When HfGe2SiO8 (Pm) (+0.8% biaxial strain in the (001) plane) is calculated with DFT (LDA), the calculated smallest valence-to-conduction band gap at the same k-point is 1.738 eV.
We ran HSE06+D3(BJ) on příbramite (copper antimony diselenide) (biaxial ε$_{∥}$ = -1%, (010) plane) and found that its calculated smallest valence-to-conduction band gap at the same k-point is 1.294 eV.
When In$_{5}$AlN$_{6}$ (R3) (biaxial ε$_{∥}$ = -1.2%, (0001) plane) is calculated with HSE06@PBE, the calculated smallest valence-to-conduction band gap at the same k-point is 1.070 eV.
When GeTiO$_{4}$ (Cmmm) is calculated with LAK, the calculated smallest valence-to-conduction band gap at the same k-point is 1.803 eV.
When ordered Ge$_{0.5}$Si$_{0.5}$O$_{2}$ (C222$_{1}$) is calculated with DFT-HSE06, the calculated smallest valence-to-conduction band gap at the same k-point is 5.957 eV.
When TlCl (Cmcm) (+1% biaxial strain in the (100) plane, other dimensions held) is calculated with DFT-PBEsol, the calculated smallest valence-to-conduction band gap at the same k-point is 2.198 eV. Experimentally, unstrained TlCl (Pm-3m) has a smallest direct gap of 3.42 eV.
We ran GLLB-SC on PbCdSSe (Pmm2) and found that its calculated smallest valence-to-conduction band gap at the same k-point is 2.318 eV.
We ran DFT-PBEsol on Pb$_{2}$SbNbO$_{6}$ (Amm2) (biaxial ε$_{∥}$ = +1.2%, (001) plane) and found that its calculated smallest valence-to-conduction band gap at the same k-point is 0.885 eV.
When ordered Cd$_{0.5}$Hg$_{0.5}$S$_{0.5}$Se$_{0.5}$ (P3m1) is calculated with DFT-HSE06, the calculated smallest valence-to-conduction band gap at the same k-point is 0.485 eV.
We ran PBE0@PBE on ordered Ge$_{1.5}$Si$_{1.5}$N$_{4}$ (R3) (+2.25% (0001) biaxial strain, out-of-plane dimension fixed) and found that its calculated smallest valence-to-conduction band gap at the same k-point is 4.461 eV.
We ran DFT (LDA) on B8N7P (Fmm2) and found that its calculated smallest valence-to-conduction band gap at the same k-point is 2.177 eV.
When ordered PbHf$_{0.5}$Zr$_{0.5}$O$_{3}$ (Amm2) (12 GPa) is calculated with DFT-PBE, the calculated smallest valence-to-conduction band gap at the same k-point is 2.800 eV.
When ruthenium diselenide (RuSe$_{2}$) (Pnnm) is calculated with B3LYP, the calculated smallest valence-to-conduction band gap at the same k-point is 2.317 eV.
When Sc$_{2}$AlN$_{3}$ (C2/m) is calculated with DFT-PBE, the calculated smallest valence-to-conduction band gap at the same k-point is 0.910 eV.
When CrO3 (Ama2) (+0.75% uniaxial strain along [001]) is calculated with PBE+D3(BJ), the calculated smallest valence-to-conduction band gap at the same k-point is 2.002 eV. Experimentally, unstrained CrO3 (Ama2) has an optical gap of 2.0 eV (crystalline).
We ran DFT-PBEsol on Cs$_{2}$N$_{2}$O$_{3}$S$_{3}$ (Pm) and found that its calculated smallest valence-to-conduction band gap at the same k-point is 1.320 eV.
When ordered Sn$_{0.25}$Ge$_{0.75}$O$_{2}$ (Cmmm) (ε = +2.4% along [010], all other strain components zero) is calculated with HSE06@PBE, the calculated smallest valence-to-conduction band gap at the same k-point is 2.770 eV.
When GeBi$_{4}$Te$_{7}$ (P$\bar{3}$m1) (biaxial ε$_{∥}$ = -3%, (0001) plane) is calculated with HSE03, the calculated smallest valence-to-conduction band gap at the same k-point is 0.859 eV. Experimentally, unstrained GeBi4Te7 (P-3m1) has a band gap of 0.22 eV (0 K).
When SrCd$_{4}$S$_{5}$ (R$\bar{3}$m) is calculated with DFT-PBEsol, the calculated smallest valence-to-conduction band gap at the same k-point is 0.786 eV.
We ran DFT (LDA) on orthorhombic perovskite BTO (biaxial ε$_{∥}$ = +3%, (001) plane) and found that its calculated smallest valence-to-conduction band gap at the same k-point is 2.309 eV. Experiment gives unstrained BaTiO3 (P4mm) a smallest direct gap of 3.05 eV (298 K, optical absorption).
We ran HSE06@PBE on Ge2Bi2Te5 (Cm) (-2.4% biaxial strain in the (001) plane) (remark: doubtful: the k-points may have missed a band edge, or a crossing of bands) and found that its calculated smallest valence-to-conduction band gap at the same k-point is 0.518 eV.
We ran DFT-PBEsol on ordered Ga$_{0.5}$Al$_{0.5}$N (Pmn2$_{1}$) and found that its calculated smallest valence-to-conduction band gap at the same k-point is 2.895 eV.
When cubic hafnia (Fm$\bar{3}$m) is calculated with PBE0@PBE, the calculated smallest valence-to-conduction band gap at the same k-point is 6.323 eV. In experiments on HfO2 (phase not stated), the smallest direct gap is 5.9 eV.
We ran DFT-r2SCAN on wurtzite cadmium telluride (P6$_{3}$mc) and found that its calculated smallest valence-to-conduction band gap at the same k-point is 1.221 eV. When CdTe (wurtzite, P63mc) is measured, the band gap is 1.53 eV (nanostructure, micro-photoluminescence).
We ran HSE06+D3(BJ) on a 2D sheet of LiCuBr$_{2}$ (uniaxially strained in-plane by +1%, normal to a shortest lattice vector, remaining dimensions unchanged) and found that its calculated smallest valence-to-conduction band gap at the same k-point is 4.044 eV.
We ran HSE03 on beta-zinc pyrovanadate (C2/m) and found that its calculated smallest valence-to-conduction band gap at the same k-point is 3.645 eV.
When ZnSnPAs (Pmm2) is calculated with DFT-r2SCAN, the calculated smallest valence-to-conduction band gap at the same k-point is 0.405 eV.
We ran PBE+D3(BJ) on Hg$_{3}$S$_{2}$Se (C2) and found that its calculated smallest valence-to-conduction band gap at the same k-point is 0.968 eV.
We ran r2SCAN+D3(BJ) on ordered Ba$_{0.5}$Sr$_{0.5}$P$_{2}$O$_{6}$ (P2/m) (under +2.25% shear between [100] and [010]) and found that its calculated smallest valence-to-conduction band gap at the same k-point is 5.904 eV.
When wurtzite aluminum nitride is calculated with GW (G₀W₀@LDA), the calculated smallest valence-to-conduction band gap at the same k-point is 5.853 eV. Experimentally, it has a band gap of 6.2 eV (wurtzite, 300 K, direct).
When a 2D sheet of boron nitride (BN) (both in-plane lattice constants changed by +2.25%) is calculated with GFN1-xTB (tight binding), the calculated smallest valence-to-conduction band gap at the same k-point is 4.028 eV.
When CaSnO$_{2}$Se (Amm2) (10 GPa) is calculated with PBE0@PBE, the calculated smallest valence-to-conduction band gap at the same k-point is 2.525 eV.